formula & symmetry & case & functional & remark & result & expt. \\
\hline
CsCl-type YRh & - & - & r²SCAN & - & magnetic moment 0.0 Bohr magnetons per atom & - \\
CuB2O4 & I-42d & - & B3LYP & - & Cu spin moment 0.74 μB & - \\
PrNi & Cmcm & - & optB88-vdW & - & cell length a 3.849 Å; unit-cell edge length b 10.611 Å; unit-cell edge length c 4.349 Å & a = 3.831, b = 10.543, c = 4.369 Å (diffraction, on the paper's own axes) \\
cubic Tb$_3$Fe$_5$O$_{12}$ & Ia$\bar{3}$d, #230 & - & revPBE+D3 & - & G$_{iso}$ 67.0 GPa; isotropic Young's modulus 175 GPa; Poisson's ratio of a randomly oriented polycrystal 0.306; C$_{11}$ 240 GPa; C$_{12}$ 105 GPa; C$_{13}$ 105 GPa & - \\
spinel ZnCr$_2$S$_4$ & - & - & SCAN & - & C$_{33}$ 148 GPa; C$_{44}$ 57.4 GPa; C$_{66}$ 57.4 GPa & - \\
Ti3AlC2 & P63/mmc & - & GGA-PBEsol & - & G$_{iso}$ 135 GPa; isotropic Young's modulus 319 GPa; Poisson's ratio of a randomly oriented polycrystal 0.184; C$_{11}$ 375 GPa; C$_{12}$ 81.5 GPa; C$_{13}$ 74.6 GPa & shear modulus 124 GPa (295 K, pulse-echo ultrasound), Young's modulus 297.5 GPa (295 K, pulse-echo ultrasound), Poisson's ratio 0.2 \\
tetragonal ZnIn$_2$Te$_4$ & I$\bar{4}$, #82 & - & B3LYP & - & formation energy -0.6 eV per atom & - \\
monoclinic Eu$_2$W$_3$O$_{12}$ & C2/c, #15 & - & HSE06+D3 & D3 may have made this false & cell length a 7.630 Å; unit-cell edge length b 11.338 Å; unit-cell edge length c 11.352 Å; crystallographic angle β 109.48 ° & - \\
monoclinic NaH$_3$Se$_2$O$_6$ & P2$_1$/c, #14 & - & r²SCANh & - & formation energy -1.1 eV per atom & formation enthalpy -1316.6 kJ/mol (single crystal, 298.15 K, solution/reaction calorimetry) \\
NaInO2 & R-3m & - & r²SCAN+rVV10 & - & formation energy -1.9 eV per atom & - \\
monoclinic ErCl$_3$ & C2/m, #12 & - & revTPSS & it relaxed far from the starting structure & cell length a 6.872 Å; unit-cell edge length b 11.900 Å; unit-cell edge length c 7.731 Å; crystallographic angle β 106.79 ° & - \\
rock-salt LaN & - & - & B3LYP & - & theoretical lowest direct bandgap 1.40 eV & - \\
B2 TiRu & Pm$\bar{3}$m, #221 & - & vdW-DF-cx & - & cell length a 3.050 Å & a = 3.06 Å \\
HgCdSBr & Cmmm & - & MS2 & - & formation energy -0.2 eV per atom & - \\
CrVO4-type InVO$_4$ & - & - & r²SCANh & - & theoretical lowest direct bandgap 4.55 eV & - \\
tetragonal RhSn$_2$ & I4/mcm, #140 & - & PBE0 & - & cell length a 6.440 Å; unit-cell edge length c 5.600 Å & a = 6.411, c = 5.654 Å (CuAl2 type) \\
tetragonal ThOTe & P4/nmm, #129 & at the r2SCAN geometry & HISS & it relaxed far from the starting structure & theoretical electronic band gap 1.7 eV & optical gap 1.45 eV (at an unstated temperature, by optical absorption, on a single crystal) \\
rock-salt CaS & Fm$\bar{3}$m, #225 & - & GGA-PBE & - & cell length a 5.711 Å & a = 5.689 Å (rock salt, 298 K, X-ray diffraction) \\
β-Ga2Se3 & Cc & - & optB86b-vdW & - & mean atomic volume 25 Å^3/atom & volume 24.56 Å³/atom (diffraction) \\
cubic ZnCr$_2$Se$_4$ & Fd$\bar{3}$m, #227 & at the r2SCAN geometry & B3LYP & - & theoretical electronic band gap 1.5 eV & band gap 1.3 eV (295 K, optical) \\
C14 HfMn$_2$ & P6$_3$/mmc, #194 & - & r²SCAN+rVV10 & - & Hf spin moment 0.21 μB; Mn spin moment 3.10 μB & - \\
cubic AlP & - & - & HSEsol & - & C$_{33}$ 139 GPa; C$_{44}$ 65.3 GPa; C$_{66}$ 65.3 GPa & - \\
double perovskite Sr$_2$YNbO$_6$ & - & - & r²SCAN+D3 & - & optical dielectric constant 4.23 & - \\
tetragonal UAs$_2$ & P4/nmm, #129 & - & revPBE & - & formation energy -0.6 eV per atom & formation enthalpy -251 kJ/mol (298 K) \\